Simulation summary

LDA gives neutral V_Hf (next to 4 S and 2 Se) in a sheet of HfSSe (supercell of 27 atoms) (remark: doubtful) an electron affinity of 5.10 eV. GGA-PBE predicts that the orthorhombic ordered Hf₀.₂₅Ti₀.₇₅(110) surface in Pmmm, no. 47 (9.7-Å-thick slab) (remark: doubtful: the cells may differ in a second way, such as a distortion that only some of them made, so their differences needn't come from the stated change) has a work function of 4.38 eV. LDA predicts that monoclinic S₂Se₃Sn₃Te in Cm, no. 8 (remark: doubtful: it includes the strain energy of another functional's geometry) has a formation energy of -0.33 eV per atom. GGA-PBE predicts that KFeTe2 in C2/c (under +3% of biaxial strain in the (010) plane) has a lattice constant a of 8.035 Å, a lattice constant b of 12.45 Å and a lattice constant c of 6.110 Å. GGA-PBEsol predicts that orthorhombic Cd₂F₆Hg in Immm, no. 71 has a computed band gap of 1.80 eV. GGA-PBE gives the β-LiPb(110) surface in Pm3̄m, no. 221 (5.0-Å-thick slab) a work function of 3.45 eV. GGA-PBE gives cubic Li₁₅Si₄ in I4̄3d, no. 220 (remark: doubtful) a density of states within about 0.4 eV of the Fermi level of 0.245 states/eV per atom. WC gives the tetragonal AgMg₂(001) surface in I4/mmm, no. 139 (5.0-Å-thick slab) a computed band gap of 0.00 eV. GGA-PBE predicts that the orthorhombic ordered Ge₀.₅Sn₀.₅O₂(100) surface in Cmmm, no. 65 (13.1-Å-thick slab) has a mean distance to the nearest neighbour of 1.929 Å, a distance between the film's outermost nuclei of 12.71 Å and a shortest distance between two atoms of 1.816 Å. PW91 predicts that neutral V_Si in rhombohedral ordered Sn₀.₂₅Si₀.₂₅Ge₀.₅ in R3m, no. 160 (supercell of 28 atoms) has a density of states within about 0.4 eV of the Fermi level of 0.211 states/eV per atom. GGA-PBEsol gives monoclinic ordered Ge₀.₅Si₂Sn₀.₅C₂ in Cm, no. 8 a density of states within about 0.4 eV of the Fermi level of 0.136 states/eV per atom. r²SCAN predicts that Mn4Sb3As in P-6m2 has a magnetic moment of 1.75 μB per atom. HSE06@PBE predicts that the orthorhombic GeNa₂O₄Zn(110) surface in C222₁, no. 20 (10.9-Å-thick slab) has an ionization energy of 6.84 eV. GGA-PBEsol predicts that rhombohedral GaInO₃ in R3c, no. 161 has a volume of 11.0 Å³ per atom. Experimentally, GaInO3 (P63/mmc) has a volume of 11.42 Å³/atom (diffraction). HSE06@PBE predicts that the β-N₄Si₃(0001) surface (4.4-Å-thick slab) has a computed band gap of 2.66 eV. Experiment gives bulk N4Si3 (amorphous) a band gap of 5.0 eV (stoichiometric). LDA gives tetragonal O₂V in I4₁/amd, no. 141 a volume of 10.3 Å³ per atom. Experimentally, O2V (P21/c) has a volume of 9.84 Å³/atom (diffraction). PBE+D3 gives a two-dimensional (2D) nanosheet of tetragonal Cl₂Zn in P4₂/nmc, no. 137 (layer number N = 1) an electron affinity of 3.42 eV. EAM (force field) gives tetragonal MoTaW in I4mm, no. 107 a volume of 16.4 Å³ per atom. LDA gives a two-dimensional (2D) nanosheet of monoclinic HfS₄V in P2/m, no. 10 (2L) a work function of 5.98 eV. GGA-PBEsol predicts that rhombohedral BaMoO₈Sr₂Ti in R3m, no. 160 has a formation energy of -2.81 eV per atom. GGA-PBE predicts that a neutral Mg vacancy (site 3 of 3) in Mg3ZnF8 in Pmmm (36-atom cell) (remark: doubtful) has a net spin moment of the cell of 2 μB. PBEsol+D3(BJ) predicts that the layered hexagonal AlN(101̄0) surface (14.3-Å-thick slab) has an electron affinity of 2.73 eV. Measurements on AlN (P63mc) find an electron affinity of 1.9 eV. GGA-PBEsol gives the orthorhombic-I HfO₂(001) surface (15.1-Å-thick slab) a surface energy of 1.82 J/m². HSE06@PBE gives the (110) surface of stishovite (SiO2) in P42/mnm (5.9 Å film) a computed smallest direct gap of 6.115 eV. Experimentally, bulk SiO2 (P42/mnm) has an optical gap of 8.75 eV (single crystal, 290 K, optical absorption threshold).